Ge3N4 [I-43d]
functional: PBEsol
remark: without LO-TO splitting
maximum zone-center phonon frequency (no LO-TO splitting): 834 cm^-1
experiment: Ge3N4 (Fd-3m): highest zone-centre phonon 856 cm⁻¹ (powder, Raman spectroscopy)

rhombohedral Sn₃Ge₂SiN₈ [R3m], external pressure of 3 GPa
functional: HSE12
computed minimum direct energy gap: 2.445 eV